Computed values

ZnAlBS4 (I-4)
functional: r2SCAN+rVV10
average volume per atom: 18.5 Å^3/atom

BeCdSn2P4 (I-4)
functional: DFT (r2SCAN)
average volume per atom: 22.5 Å^3/atom

La2Sc2O (P4/mmm)
functional: DFT (r2SCAN)
average volume per atom: 24.2 Å^3/atom

Ca2CuAl (Fm-3m)
functional: r2SCAN+rVV10
average volume per atom: 23.9 Å^3/atom

InGeTe3 (P-31m)
functional: rev-vdW-DF2
average volume per atom: 31.9 Å^3/atom

Bi2In2Te5 (P-3m1)
functional: vdW-DF-cx
average volume per atom: 32.0 Å^3/atom

La12Y11AlO24(O2)12 (Cm)
functional: DFT (r2SCAN)
average volume per atom: 14.0 Å^3/atom

MgAuSb (F-43m)
functional: DFT (r2SCAN)
average volume per atom: 22.6 Å^3/atom

Ag3BiSe3 (P-31m)
functional: r2SCAN+rVV10
average volume per atom: 24.0 Å^3/atom

Ce2SeS (P4/mmm)
functional: DFT (r2SCAN)
average volume per atom: 26.0 Å^3/atom

La3ScAl8 (R3m)
functional: DFT (r2SCAN)
average volume per atom: 21.3 Å^3/atom

TiV3 (Immm)
functional: DFT (r2SCAN)
average volume per atom: 14.8 Å^3/atom

FeB-type ZrSi
functional: r2SCAN+rVV10
average volume per atom: 17.6 Å^3/atom
measured: volume 17.41 Å³/atom (diffraction)

Ba2CdSe3 (Pnma)
functional: r2SCAN+rVV10
average volume per atom: 31.1 Å^3/atom
measured: volume 30.79 Å³/atom (diffraction)

orthorhombic Ag3Sn
functional: DFT (r2SCAN)
average volume per atom: 18.8 Å^3/atom
measured: volume 18.49 Å³/atom (diffraction)

HfVIr (Imma)
functional: DFT (r2SCAN)
average volume per atom: 16.1 Å^3/atom